Calculated properties

Task: estimate the HSE06 result for the (11-20) face of In4P3As (space group P3m1) (4.2 Å thick layer).
Answer: electron affinity 3.30 eV

Task: estimate the HSE06 result for neutral Hg on the Na site (HgNa) in HgNa2Br4 (space group Cmmm) (28-site supercell).
Answer: calculated max. energy gap near EF 1.729 eV, calculated energy of the lowest unoccupied state relative to the highest occupied state 0.696 eV, net μ_spin per cell 1 μ_B and largest local spin magnetic moment μ_spin 0.471 μ_B

Task: estimate the r²SCAN+rVV10 result for a 2D form of Nb2PtTe6 (space group C2/m) (2-layer).
Answer: DOS near EF (about ±0.2 eV) 0.244 states/eV per atom

Task: estimate the GLLB-SC result for Ga2BaTe4 (space group Cccm).
Answer: mh* (harmonic average over directions) 0.526 m_e

Q: What does r2SCAN give for the neutral La vacancy (VLa) (next to 18 Pt) in NiPt4La (space group P-31m) (36-site supercell)?
A: The DOS near EF (about ±0.4 eV) is 0.743 states/eV per atom.

Q: What does PBEsol give for neutral H at an interstitial site (H_i) in VTi2ZrN4 (space group F222) (32-site supercell)?
A: The largest host-atom relaxation distance is 0.310 Å.

Task: estimate the PBEsol result for the neutral Mo vacancy (VMo) (site 2 of 2) in Mo2WTaC4 (space group P3m1) (pure-element reservoirs, 32-atom supercell).
Answer: E_form 6.12 eV

Task: estimate the r2SCAN result for the (001) surface of Sc5S2 (space group C2/c) (15.5 Å film).
Answer: average nearest-neighbor distance 2.586 Å, vertical distance between the film's topmost and bottommost nuclei 14.38 Å and shortest nearest-neighbor distance 2.538 Å

Q: What does HISS give for a 2D form of CoC4N2H4Cl2 (space group Cmmm) (number of layers: 1)?
A: The calculated bandgap energy is 3.19 eV.

Q: What does r2SCAN give for a neutral Pt-on-Ni antisite in BaPt3Ni2 (space group P6/mmm) (36-atom cell, from the pure elements)?
A: The E_form is -0.18 eV.

Q: What does r²SCAN+rVV10 give for Al2Ni5CoNb4 (space group Amm2)?
A: The calculated bandgap energy is 0.00 eV.

Task: estimate the r²SCAN+SOC result for the (010) face of SnSi3C (space group Imm2) (7.5 Å thick layer).
Answer: γ_surf 1.53 J/m^2

Task: estimate the r²SCAN+SOC result for the (010) face of BiInS2 (space group C2/m) (7.4 Å thick layer).
Answer: calculated lowest direct bandgap 0.392 eV

Q: What does r²SCAN+SOC give for the (101) surface of AgF2 (space group I4/mcm) (3.7 Å film)?
A: The γ_surf is 0.34 J/m^2.

Q: What does r2SCAN give for Al2Ga4Ca3 (space group C2/m)?
A: The a is 10.97 Å, the length of lattice vector b is 4.389 Å, the c-axis length is 8.645 Å, the calculated density is 3.783 g/cm3, the average nearest-neighbor distance is 2.749 Å and the conventional unit cell angle β is 107.1 °.

Q: What does HLE16 give for the (010) face of AlGa2PAs2 (space group Imm2) (5.9 Å thick layer)?
A: The IP is 6.70 eV.

Q: What does r2SCAN give for the (010) face of In2PdPt2Zr3Mg (space group Amm2) (19.6 Å thick layer)?
A: The average nearest-neighbor distance is 2.717 Å, the vertical distance between the film's topmost and bottommost nuclei is 17.89 Å and the shortest nearest-neighbor distance is 2.588 Å.

Task: estimate the r2SCAN result for the neutral Pt vacancy (VPt) (next to 3 Ga, 4 Pt and 4 Y) in Ga2PdPt3Y2 (space group P3m1) (pure-element reservoirs, 32-atom supercell).
Answer: E_form 1.70 eV

Task: estimate the r2SCAN result for β-Ga2Se3.
Answer: a 6.723 Å, length of lattice vector b 11.81 Å, c-axis length 6.693 Å and conventional unit cell angle β 108.6 °
In experiments on it, a = 6.661, b = 11.652, c = 6.649 Å (X-ray powder diffraction, on the paper's own axes).

Q: What does PBEsol give for Cr2CuSe4 (space group Fd-3m)?
A: The net magnetization is 0.74 μB/atom.
Measurements on it find a saturation moment per atom of 0.706 μB (spinel, 4 K).

Task: estimate the SevenNet-0 (machine-learned potential) result for the neutral Na vacancy (VNa) in a sheet of AlNaP2Se6 (pure-element reservoirs, 40-atom supercell).
Answer: E_form 2.09 eV

Q: What does HSE06 give for Mn2FePtNi8 (space group Cm)?
A: The calculated bandgap energy is 0.00 eV.

Q: What does HSE06+D3(BJ) give for Ta substituting for Ru in RuSe2 (space group C2/m) (1 in 12)?
A: The calculated max. energy gap near EF is 0.433 eV and the calculated energy of the lowest unoccupied state relative to the highest occupied state is 0.000 eV.
Measurements on undoped RuSe2 (Pa-3) find a band gap of 0.9 eV.

Q: What does LDA give for CaSrGe2N2 (space group P21/m)?
A: The calculated bandgap energy is 0.00 eV.

Q: What does HISS give for the (110) surface of Mn3Fe3Ni4 (space group P4/mmm) (5.2 Å film)?
A: The calculated bandgap energy is 0.00 eV.

Q: What does PBEsol+D3 give for HgRb2GeSe4 (space group I-4)?
A: The calculated max. energy gap near EF is 1.079 eV and the calculated energy of the lowest unoccupied state relative to the highest occupied state is 1.079 eV.

Task: estimate the SG4 result for AlZn8Sc3 (space group R3m).
Answer: DOS near EF (about ±0.4 eV) 0.666 states/eV per atom

Q: What does PBEsol give for a neutral Rh vacancy in PuRh2 (space group Fd-3m) (24-atom cell, Pu-rich)?
A: The E_form is 1.17 eV.

Task: estimate the PBEsol result for Al5P4Sb (space group I-4).
Answer: mh* (harmonic average over directions) 0.328 m_e, VRH shear modulus G 41.58 GPa, polycrystalline Young's modulus (Hill) 106.0 GPa, C11 125.3 GPa and C12 50.49 GPa

Task: estimate the r²SCAN+SOC result for the (100) face of SnSrLi2Se4 (space group I-42m) (3.5 Å thick layer).
Answer: electron affinity 3.82 eV

Task: estimate the rev-vdW-DF2 result for the (100) surface of InCu3Au4Sn4 (space group C2/m) (13.2 Å film).
Answer: DOS near EF (about ±0.2 eV) 0.369 states/eV per atom

Task: estimate the SevenNet-0 (machine-learned potential) result for TaTlF6 (space group R-3m).
Answer: atomic volume 18.5 Å^3/atom